First-principles data

Q: What does r2SCANh give for Ba3Tb2P4S16 (Pbcn)?
A: The atomic volume is 25.4 Å³/atom.
Experimentally, it has a volume of 24.74 Å³/atom (293 K, diffraction).